compound & space group & measured & theory & volume [Å3/atom] \\
\hline
C$_{12}$H$_{12}$GdNaO$_{12}$ & #20 & - & r2SCAN+rVV10 & 10 \\
FeTa$_{2}$S$_{6}$ & #8 & - & r2SCAN+rVV10 & 18 \\
RbZnSbBr$_{6}$ & #149 & - & r2SCAN+rVV10 & 35 \\
CsAg$_{2}$P$_{2}$Se$_{6}$ & #2 & - & r2SCAN+rVV10 & 28 \\
K$_{2}$CuMnBr$_{6}$ & #87 & - & r2SCAN+U+rVV10 & 28 \\
USb2 & P4/nmm & volume = 26.59 Å³/atom (diffraction) & r2SCAN+rVV10 & 27 \\
C18H14Cl2PdS2 & P-1 & - & r2SCAN+rVV10 & 12 \\
Ir$_{2}$Zn$_{5}$Ga & #71 & - & DFT (r2SCAN) & 16 \\
RbCaBiCl$_{6}$ & #163 & - & r2SCAN+rVV10 & 33 \\
Cs$_{2}$RbPu$_{3}$F$_{12}$ & #166 & - & r2SCAN+U & 24 \\
RbAlBP$_{2}$O$_{8}$(OH) & #14 & volume = 11.83 Å³/atom (295 K, diffraction) & DFT (r2SCAN) & 12 \\
ordered Sr$_{1.5}$Ca$_{0.5}$NCl & #8 & - & DFT (r2SCAN) & 22 \\